crystal & space group & case & experiment & method & remark & result \\
\hline
wurtzite CdS & - & (11$\bar{2}$0) slab, t$_{film}$ = 8.3 Å & CdS (P63mc): ionisation energy 7.26 eV (photoemission) & BLYP & - & valence band maximum below the vacuum level 5.88 eV \\
ordered W$_{0.5}$Mo$_{0.5}$Si$_{2}$ & C2/m & (100) slab, t$_{film}$ = 12.2 Å & - & PBEsol & doubtful: it includes the strain energy of another functional's geometry & surface formation energy 2.69 J/m2 \\
Cl$_{2}$CsITi & P4/mmm & - & - & SevenNet-l3i5 (machine-learned potential) & doubtful: the cell and its end members may not have kept one structure & enthalpy of mixing ΔH$_{mix}$ from the Pm$\bar{3}$m end members CsTiCl$_{3}$ and CsTiI$_{3}$ 22.65 meV/atom \\
BeCd$_{4}$Se$_{2}$Te$_{3}$ & Cm & (010) slab, t$_{film}$ = 6.5 Å & - & MACE-MPA-0 (machine-learned potential) & - & surface formation energy 0.21 J/m2 \\
HgRu$_{2}$Si & P4/mmm & - & - & PET-OMat-S (machine-learned potential) & - & lowest zone-center optical phonon frequency (negative if imaginary) 78.67 cm^-1 \\
ordered Cd$_{0.5}$Hg$_{0.5}$S & Cm & - & - & LDA & doubtful: it includes the strain energy of another functional's geometry & E$_{f}$ -0.48 eV per atom \\
O$_{3}$SnZn & C2/m & (100) slab, t$_{film}$ = 12.6 Å & - & r2SCAN & doubtful: it includes the strain energy of another functional's geometry & surface formation energy 0.82 J/m2 \\
rhombohedral Bi$_{2}$Se$_{3}$ & R$\bar{3}$m & 2D form, 1L nanosheet & - & PBE+D3(BJ) & - & mean NN distance 2.901 Å; out-of-plane distance between the outermost atoms 7.040 Å; cell parameter a 4.124 Å \\
ordered AlTe$_{0.5}$Se$_{0.5}$ & - & arsenic incorporated on the selenium sublattice in a sheet, 1 out of 9 & - & PBEsol & doubtful & electron affinity χ 5.06 eV \\
rock salt ClLi & - & - & volume 17.00 Å³/atom (diffraction) & PBE & - & average volume per atom 17.1 A^3/atom \\
ordered Mg$_{0.5}$Cd$_{0.5}$Cl$_{2}$ & C2/m & 2D form, 1L nanosheet & - & HSE06 & - & electron affinity χ 3.17 eV \\
Si$_{4}$TiV & Amm2 & - & - & revPBE & - & E$_{f}$ -0.39 eV per atom \\
Se$_{8}$Sn$_{3}$Zr & P$\bar{3}$m1 & - & - & PBE+D3(BJ) & - & cell parameter a 7.637 Å; c-axis lattice parameter 5.997 Å \\
S$_{2}$Sn & Fd$\bar{3}$m & - & S2Sn (CdI2 type, berndtite, P-3m1): band gap 2.2 eV & mBJ & - & calculated E$_{gap}$ 2.00 eV \\
Si2CGe & Pm & neutral Ge vacancy (site 2 of 2), 32-atom cell, from the pure elements & - & PBE & doubtful: it includes the strain energy of another functional's geometry & formation enthalpy 2.35 eV \\
In$_4$AlGaSb$_6$ & Pm, no. 6 & - & - & r2SCAN & - & average bond length from Ga to its 4 closest atoms 2.699 Å; average bond length from Al to its 4 closest atoms 2.707 Å \\
BrClGaNiS$_{2}$ & - & 2D form & - & LDA & doubtful: it includes the strain energy of another functional's geometry & E$_{f}$ -0.68 eV per atom \\
B2 MgSc & - & - & - & PBEsol & - & E$_{f}$ -0.03 eV per atom \\
ordered Hf$_{0.5}$Ti$_{0.5}$S$_{2}$ & Pc & - & - & PBE & - & v$_{t}$ (polycrystal) 2.796 km s⁻¹; Debye temperature Θ$_{D}$ from the average sound velocity 350.0 K \\
C$_{4}$RuSc$_{3}$ & Immm & (100) slab, t$_{film}$ = 4.9 Å & - & r2SCAN & - & average DOS within approximately ±0.2 eV of the Fermi level 0.686 states/eV per atom \\
RbLaS2 & R-3m & neutral La vacancy, 28-atom cell & RbLaS2 (R-3m): optical gap 3.84 eV (at room temperature, from photoluminescence excitation spectra, on an Eu-doped single crystal) & BLYP & - & calculated largest gap near E$_{F}$ 2.791 eV; calculated HOMO-LUMO gap 0.000 eV \\
InP & P6$_{3}$/mmc & - & InP (zincblende, F-43m): density 4.78 g/cm³ & PBE & - & cell parameter a 3.884 Å; c-axis lattice parameter 6.616 Å; D$_{calc}$ 5.601 g/cm^3; mean NN distance 2.786 Å; min. internuclear distance 2.786 Å \\
GaAlAs2 & P3m1 & (11-20) surface, 6.0 Å film & - & HSE06@PBE & - & calculated lowest direct bandgap 1.967 eV \\
Sr2AlTaO6 & P4/mmm & - & - & r2SCAN+rVV10 & - & calculated E$_{gap}$ 1.42 eV \\